Calculated properties

Formula & Space group & System & experiment & Functional & Remark & Calculated band gap Eg [eV] \\
\hline
PbBaAsBr & Pmm2, #25 & - & - & GW (G0W0 from PBE) & - & 0.9 \\
GeSi5N8 & Pm & -2% uniaxial strain along [100] & - & GFN1-xTB (tight binding) & - & 4.0 \\
pre-perovskite PbTiO3 & I4/m & +2% biaxial strain in the (110) plane, other dimensions held & - & PBEsol & - & 2.1 \\
rubidium platinum palladium carbide Rb4PtPdC4 & P-3m1, #164 & biaxially strained by +3% in the (0001) plane, cell otherwise fixed & - & PBE0@PBE & - & 2.9 \\
ordered In0.625Ga0.375Te & C2, #5 & - & - & r2SCAN & doubtful: the cell may not be fully relaxed & 0.4 \\
thallium chromium sulfide TlCrS2 & R3m, #160 & - & - & revPBE & - & 0.0 \\
ZnSiO3 & Ibam, #72 & biaxially strained by -1% in the (100) plane & - & PBE0@PBE & - & 6.3 \\
Na5Sb5P6H2 & Cm, #8 & under +3% shear between [100] and [010] & - & HSE06@PBE & - & 0.8 \\
Nb2O5 & P2/m & -2% uniaxial strain along [010] & unstrained Nb2O5 (monoclinic, P2/m): band gap = 3.1 eV (powder, diffuse reflectance spectroscopy) & PBE & - & 1.8 \\
wurtzite AlN & - & - & band gap = 6.2 eV (2H, direct) & revPBE+D3 & - & 4.2 \\
ordered Ta0.5Nb0.5Co3 & P-6m2, #187 & biaxially strained by +2.4% in the (0001) plane & - & LAK & - & 0.0 \\
TiWCN & P-3m1, #164 & biaxially strained by +0.75% in the (0001) plane & - & r2SCAN & - & 0.0 \\
In2AlGaMg2O8 & Pm & - & - & HSE06@PBE & - & 3.7 \\
magnesium gallium aluminum selenide MgGaAlSe4 & I-4, #82 & - & - & GW (G0W0 from PBE) & - & 3.6 \\
MoTiS2Se2 & P3m1, #156 & biaxially strained by +1.5% in the (0001) plane & - & rVV10 & - & 0.0 \\
HfSiCSn & Pmm2, #25 & - & - & rev-vdW-DF2 & - & 0.0 \\
ordered ZrS1.5Se0.5 & P3m1, #156 & lattice fixed to that of Mo2S3Se & - & PBE+D3(BJ) & - & 0.0 \\
zinc cadmium indium selenide ZnCdIn4Se8 & C2, #5 & ε_[001] = +0.5%, uniaxial & - & LDA & - & 0.9 \\
Lu2ScIn9 & P-3m1 & -0.8% biaxial strain in the (11-20) plane & - & PBE & - & 0.0 \\
barium zirconium titanium oxide Ba3ZrTi2O9 & Cmm2, #35 & - & - & PBE0 & - & 4.5 \\
hafnium niobium carbide Hf3Nb2C5 & R-3m, #166 & biaxially strained by +1.6% in the (0001) plane & - & LDA & - & 0.0 \\
niobium titanium tungsten silicide NbTiWSi6 & P2, #3 & - & - & LDA & - & 0.0 \\
ordered Cd0.5Hg0.5Br2 & P-4m2, #115 & - & - & r2SCAN+D3(BJ) & - & 2.2 \\
MgPbSn2O6 & R3 & - & - & HSE06 & - & 3.0 \\
tin phosphide SnP & I4mm, #107 & biaxially strained by -2% in the (001) plane & - & PBE & - & 0.0 \\
hafnium platinum selenide HfPtSe4 & - & 2D sheet & - & PBE0@PBE & - & 1.3 \\
ordered Mg0.25Zn0.75O & P3m1, #156 & biaxially strained by -2% in the (0001) plane & Mg0.25Zn0.75O (alloy, wurtzite, P63mc): band gap = 3.8 eV (film, 300 K, optical absorption) & HSE06@PBE & - & 3.0 \\
LaScAl2N4 & R-3m & - & - & revPBE & - & 0.0 \\
baddeleyite TiO2 & - & biaxially strained by +1% in the (100) plane & unstrained TiO2 (tetragonal): band gap = 3.1 eV & HSE06 & - & 3.6 \\
cadmium tin magnesium oxide Cd2SnMgO4 & Pmm2, #25 & biaxially strained by -1.6% in the (001) plane & - & rev-vdW-DF2 & - & 0.8 \\
ruthenium iridium oxide RuIrO4 & Cmmm, #65 & biaxially strained by -2.25% in the (100) plane & - & LDA (VWN) & - & 0.0 \\
HfSnSe4 & - & sheet, on the lattice of HfSnS4 & - & PBEsol & - & 0.0 \\